| Compound | Space group | System | Functional | Computed energy gap [eV] | expt. |
|---|---|---|---|---|---|
| zircon-type lutetium arsenate | - | on the lattice of LuVO4 | r²SCAN | 4.39 | - |
| Ga3P2As | I-4m2 | - | HSE06@PBE | 2.12 | - |
| Li2AgIn | F-43m, no. 216 | - | revTPSS | 0.00 | - |
| 2H-germanium | - | - | HSE06 | 0.31 | - |
| boron subarsenide (B6As) | R-3m, no. 166 | - | HSE06 | 3.44 | band gap 3.47 eV |
| wurtzite boron phosphide | - | +3% uniaxial strain along [0001], other dimensions held | GFN1-xTB (tight binding) | 2.05 | unstrained BP (F-43m): band gap 2.0 eV (298 K) |
| cubic BAs | F-43m | at 10 GPa | GW (G0W0@PBE) | 1.72 | BAs (zincblende, F-43m) at ambient pressure: band gap 1.82 eV |
| indium phosphide (InP) | - | -2% biaxial strain in the (110) plane | GLLB-SC | 1.47 | unstrained InP (zincblende, F-43m): band gap 1.34 eV (300 K, direct) |
| Cs2TeI6 | Fm-3m | +2.4% biaxial strain in the (001) plane, other dimensions held | PBEsol | 1.23 | unstrained Cs2TeI6 (Fm-3m): optical gap 1.5 eV (powder, 300 K, UV-visible absorption onset) |
| YScN2 | P-4m2, no. 115 | - | PBEsol | 1.73 | - |
| GaBAs2 | P-4m2, no. 115 | +1.2% biaxial strain in the (001) plane | r²SCAN | 0.89 | - |
| rutile hafnium oxide | - | - | GW (G0W0@PBE) | 5.53 | HfO2 (phase not stated): band gap 5.9 eV |
| BPSe4 | I-4, no. 82 | - | LDA | 0.78 | - |
| TaCoCuAl | P4mm, no. 99 | - | PW91 | 0.00 | - |
| cadmium metaphosphate (CdP2O6) | P-31m, no. 162 | on the lattice of CdAs2O6 | PBEsol | 2.41 | - |
| NbMo2B6 | R-3m, no. 166 | - | PBE | 0.00 | - |
| lithium zinc phosphide (LiZnP) | F-43m, no. 216 | at 12 GPa | PBEsol | 0.91 | LiZnP (F-43m) at ambient pressure: band gap 2.04 eV (direct) |
| 2H-silicon carbide | - | +3% biaxial strain in the (0001) plane, other dimensions held | GW (G0W0@PBE) | 3.27 | unstrained SiC (2H, P63mc): band gap 3.2 eV |
| lithium fluoride (LiF) | - | +1% biaxial strain in the (111) plane, other dimensions held | GW (G0W0@PBE) | 13.31 | unstrained LiF (rock-salt, Fm-3m): band gap 14.0 eV (approximate) |
| alpha-tin | Fd-3m, no. 227 | -2.4% uniaxial strain along [110], other dimensions held | PBEsol | 0.00 | unstrained Sn (α, Fd-3m): band gap 0.0 eV (300 K) |
| Ta3WC2 | P3m1, no. 156 | - | PBE | 0.00 | - |
| ordered CdS0.5Te0.5 | P-4m2, no. 115 | +0.75% biaxial strain in the (001) plane | PBE | 0.43 | - |
| wurtzite aluminum phosphide | P63mc, no. 186 | - | optB88-vdW | 2.10 | AlP (phase not stated): band gap 2.45 eV (approximate) |
| NaCl-type calcium selenide | - | - | GW (G0W0@PBEsol) | 3.52 | band gap 3.85 eV |
| c-boron nitride | - | +3% biaxial strain in the (001) plane, other dimensions held | GFN1-xTB (tight binding) | 8.71 | unstrained BN (cubic (c-BN), F-43m): band gap 6.35 eV |
| antifluorite sodium sulfide | Fm-3m, no. 225 | at 6 GPa | HSE06 | 4.13 | - |
| luzonite-type In0.25Ga0.75P | - | - | PBE0@PBE | 2.68 | - |
| elpasolite K2NaScF6 | Fm-3m | - | r²SCAN | 7.87 | - |
| NaNCO | R3m | +1.5% biaxial strain in the (0001) plane | PBEsol | 4.37 | - |
| α-MgH2 | P42/mnm | +2.25% shear strain between [001] and [100] | AM05 | 3.38 | - |
| B3 beryllium telluride | - | +0.8% biaxial strain in the (001) plane | PW91+SOC | 1.61 | unstrained BeTe (F-43m): band gap 2.8 eV |
| GeC7 | P-43m, no. 215 | - | GFN1-xTB (tight binding) | 4.48 | - |